Computed values

When HfWN₂ in #164 is calculated with SevenNet-l3i5 (machine-learned potential), the shear modulus (Hill average) is 98.05 GPa, the Young's modulus (Hill average) is 267.2 GPa, the elastic constant C11 is 443.1 GPa, the elastic constant C12 is 257.8 GPa, the elastic constant C13 is 226.8 GPa and the elastic constant C33 is 633.3 GPa. When Ru2CoAgAl4 in R-3m is calculated with SevenNet-0 (machine-learned potential), the shear modulus (Hill average) is 48.76 GPa, the Young's modulus (Hill average) is 133.2 GPa, the elastic constant C11 is 243.1 GPa, the elastic constant C12 is 145.1 GPa, the elastic constant C13 is 124.7 GPa and the elastic constant C33 is 219.0 GPa. When Li₂PtO₂ in #71 is calculated with DFT (PBEsol), the shear modulus (Hill average) is 46.18 GPa, the Young's modulus (Hill average) is 119.9 GPa, the Poisson's ratio (Hill average) is 0.298, the longitudinal speed of sound in a polycrystal is 4.561 km/s and the transverse speed of sound in a polycrystal is 2.447 km/s. We ran PET-MAD-S 1.6 (machine-learned potential) on Mg₂SSe in #156 and found that its shear modulus (Hill average) is 18.58 GPa, its Young's modulus (Hill average) is 49.79 GPa, its elastic constant C11 is 79.36 GPa, its elastic constant C12 is 42.42 GPa, its elastic constant C13 is 34.15 GPa and its elastic constant C33 is 86.42 GPa. When Ag₃IBr₂ in #164 is calculated with r2SCAN meta-GGA, the shear modulus (Hill average) is 10.79 GPa, the Young's modulus (Hill average) is 29.87 GPa, the elastic constant C11 is 57.57 GPa, the elastic constant C12 is 35.84 GPa and the elastic constant C13 is 36.63 GPa. When wurtzite InAs in P63mc is calculated with DFT (PBE) (remark: doubtful), the shear modulus (Hill average) is 23.78 GPa, the Young's modulus (Hill average) is 61.31 GPa, the elastic constant C11 is 82.40 GPa, the elastic constant C12 is 37.12 GPa, the elastic constant C13 is 24.93 GPa and the elastic constant C33 is 97.24 GPa. Measurements on InAs (F-43m) find a shear modulus of 30.5 GPa (isotropic average) and a Young's modulus of 74 GPa. We ran DFT (PBE) on GaAlAsSb in Pmm2 and found that its shear modulus (Hill average) is 33.85 GPa, its Young's modulus (Hill average) is 83.85 GPa, its Poisson's ratio (Hill average) is 0.238, its Vickers hardness (empirical estimate) is 5.112 GPa, its longitudinal speed of sound in a polycrystal is 4.675 km/s and its transverse speed of sound in a polycrystal is 2.740 km/s. When ScInN₂ in #227 is calculated with SevenNet-l3i5+D3(BJ) (machine-learned potential), the shear modulus (Hill average) is 87.66 GPa, the Young's modulus (Hill average) is 226.4 GPa, the highest zone-centre vibration of the computed cell is 580.7 cm⁻¹, the energy relative to the R-3m order is 1.794 meV/atom, the Poisson's ratio (Hill average) is 0.291 and the longitudinal speed of sound in a polycrystal is 6.780 km/s. When LiCdAsO₄ in #82 is calculated with PET-OMat-S (machine-learned potential), the shear modulus (Hill average) is 16.25 GPa, the Young's modulus (Hill average) is 43.90 GPa, the elastic constant C11 is 69.06 GPa, the elastic constant C12 is 39.55 GPa, the elastic constant C13 is 43.24 GPa and the elastic constant C33 is 54.29 GPa. When Eu₂ZnAl₃ in #166 is calculated with MACE-MPA-0 (machine-learned potential), the shear modulus (Hill average) is 45.33 GPa, the Young's modulus (Hill average) is 105.2 GPa, the elastic constant C11 is 112.5 GPa, the elastic constant C12 is 20.44 GPa, the elastic constant C13 is 21.95 GPa and the elastic constant C33 is 110.5 GPa. When FeIr₂NbO₈ in #44 is calculated with MACE-MPA-0 (machine-learned potential), the shear modulus (Hill average) is 64.76 GPa, the Young's modulus (Hill average) is 177.0 GPa, the Poisson's ratio (Hill average) is 0.366, the longitudinal speed of sound in a polycrystal is 6.170 km/s, the transverse speed of sound in a polycrystal is 2.835 km/s and the elastic Debye temperature is 423.1 K. We ran DFT (PBEsol) on MgIr₂O₄ in #227 and found that its shear modulus (Hill average) is 38.52 GPa, its Young's modulus (Hill average) is 107.9 GPa, its elastic constant C11 is 228.2 GPa, its elastic constant C12 is 156.2 GPa and its elastic constant C44 is 40.29 GPa. When tetragonal BiOI in P4/nmm is calculated with DFT-LDA, the shear modulus (Hill average) is 22.49 GPa, the Young's modulus (Hill average) is 56.28 GPa, the elastic constant C11 is 110.9 GPa, the elastic constant C12 is 46.25 GPa and the elastic constant C13 is 18.80 GPa. When HfZrN2 in P4/mmm is calculated with PET-OMat-S (machine-learned potential), the shear modulus (Hill average) is 131.7 GPa, the Young's modulus (Hill average) is 335.4 GPa, the elastic constant C11 is 413.2 GPa, the elastic constant C12 is 208.8 GPa, the elastic constant C13 is 118.7 GPa and the elastic constant C33 is 503.5 GPa. We ran MACE-MPA-0 (machine-learned potential) on TaNbC₂ in #187 and found that its shear modulus (Hill average) is 77.40 GPa, its Young's modulus (Hill average) is 212.9 GPa, its elastic constant C11 is 392.4 GPa, its elastic constant C12 is 328.2 GPa, its elastic constant C13 is 146.2 GPa and its elastic constant C33 is 537.0 GPa. We ran DFT-LDA on wurtzite GaAs in #186 and found that its shear modulus (Hill average) is 45.35 GPa, its Young's modulus (Hill average) is 112.8 GPa, its energy relative to the zinc blende structure is 12.37 meV/atom, its Poisson's ratio (Hill average) is 0.244 and its Vickers hardness (empirical estimate) is 6.848 GPa. In the lab, GaAs (F-43m) shows a shear modulus of 46.6 GPa, a Poisson's ratio of 0.24 and a Knoop hardness of 750 kgf/mm² (300 K). In the lab, GaAs (zincblende, F-43m) shows a Young's modulus of 120 GPa. When hexagonal CdSe is calculated with r2SCAN meta-GGA, the shear modulus (Hill average) is 14.87 GPa, the Young's modulus (Hill average) is 40.69 GPa, the elastic constant C11 is 72.34 GPa, the elastic constant C12 is 44.15 GPa and the elastic constant C13 is 37.26 GPa. As measured, CdSe (P63mc) has a shear modulus of 15.29 GPa (polycrystal, 295 K, from pulse-echo speeds of sound), a Young's modulus of 41 GPa (polycrystal, 298 K), a C11 of 74.1 GPa, a C12 of 45.2 GPa (hexagonal, single crystal, constant electric field) and a C13 of 39.3 GPa (single crystal, 298 K). When In3AlP4 in P-4m2 is calculated with PET-OMAD-S+D3(BJ) (machine-learned potential), the shear modulus (Hill average) is 32.40 GPa, the Young's modulus (Hill average) is 84.81 GPa, the elastic constant C11 is 124.9 GPa, the elastic constant C12 is 37.07 GPa, the elastic constant C13 is 60.40 GPa and the elastic constant C33 is 100.0 GPa. We ran CHGNet 0.3.0 (machine-learned potential) on InP in P63mc (on the lattice of InAs) and found that its shear modulus (Hill average) is 13.55 GPa, its Young's modulus (Hill average) is 35.54 GPa, its elastic constant C11 is 49.87 GPa, its elastic constant C12 is 24.53 GPa, its elastic constant C13 is 21.30 GPa and its elastic constant C33 is 48.61 GPa. Experiment gives unstrained InP (F-43m) a shear modulus of 33 GPa. Experiment gives unstrained InP (zincblende, F-43m) a Young's modulus of 92 GPa (single crystal, 300 K, any direction within (111) plane, derived from measured elastic constants, ultrasound velocity). When ZrTaW₂Mo₄ in #166 is calculated with PET-OMat-S (machine-learned potential), the shear modulus (Hill average) is 84.50 GPa, the Young's modulus (Hill average) is 225.5 GPa, the elastic constant C11 is 335.9 GPa, the elastic constant C12 is 169.0 GPa, the elastic constant C13 is 177.7 GPa and the elastic constant C33 is 319.3 GPa. We ran PET-OMAD-S (machine-learned potential) on HfTi₂VSi₈ in #6 and found that its shear modulus (Hill average) is 92.79 GPa, its Young's modulus (Hill average) is 227.1 GPa, its Poisson's ratio (Hill average) is 0.224, its longitudinal speed of sound in a polycrystal is 6.962 km/s, its transverse speed of sound in a polycrystal is 4.153 km/s and its elastic Debye temperature is 565.9 K. When t-Te is calculated with AM05, the shear modulus (Hill average) is 22.89 GPa, the Young's modulus (Hill average) is 55.58 GPa, the elastic constant C11 is 48.73 GPa, the elastic constant C12 is 9.99 GPa, the elastic constant C13 is 29.53 GPa and the elastic constant C33 is 83.14 GPa. Experimentally, it has a shear modulus of 16 GPa (trigonal), a Young's modulus of 41 GPa, a C11 of 34.4 GPa (single crystal), a C12 of 8.45 GPa (single crystal), a C13 of 25.7 GPa (trigonal, single crystal, 298 K) and a C33 of 70.8 GPa (single crystal). We ran PET-OMat-S (machine-learned potential) on CdHg₅Se₆ in #6 and found that its shear modulus (Hill average) is 14.54 GPa, its Young's modulus (Hill average) is 39.00 GPa, its Poisson's ratio (Hill average) is 0.341, its longitudinal speed of sound in a polycrystal is 2.901 km/s, its transverse speed of sound in a polycrystal is 1.424 km/s and its elastic Debye temperature is 152.1 K. When In₅AlN₄P₂ in #8 is calculated with PET-OMat-S (machine-learned potential), the shear modulus (Hill average) is 43.43 GPa, the Young's modulus (Hill average) is 112.8 GPa, the Poisson's ratio (Hill average) is 0.299, the Vickers hardness (empirical estimate) is 6.558 GPa, the longitudinal speed of sound in a polycrystal is 5.230 km/s and the transverse speed of sound in a polycrystal is 2.800 km/s.